With PET-MAD-S 1.6 (machine-learned potential), we obtain for BeCdSeTe (space group Pmm2) (+1.5% biaxial strain in the (100) plane) a ΔE vs. the undeformed cell of 3.825 meV atom⁻¹ and a direction-averaged in-plane stress σ_ip (positive for tension) of 1.605 GPa. With r²SCAN+D3(BJ), we obtain for S7SeW4 (space group Cm) a mean atomic volume of 18.3 Å³ per atom. Calculations on AlCo2Ta (space group Fm-3m) (-2.25% biaxial strain in the (001) plane, other dimensions held) with HSE06 yield a near-Fermi-level density of states (DOS, window half-width ≈ 0.2 eV) of 0.137 states/eV per atom, a spin polarisation in the vicinity of the Fermi level of 99.74 %, a maximum atom-resolved spin moment of 1.328 μ_B, a ΔE vs. the undeformed cell of 20.33 meV atom⁻¹ and a direction-averaged in-plane stress σ_ip (positive for tension) of -11.60 GPa. As measured, unstrained AlCo2Ta (Fm-3m) has an ordered moment of 0.75 μB (for Co). With PBEsol, we obtain for Ba3OS2 (space group P-3m1) (remark: without LO-TO splitting) a highest phonon wavenumber at q = 0 (without LO–TO splitting) of 294 cm^-1.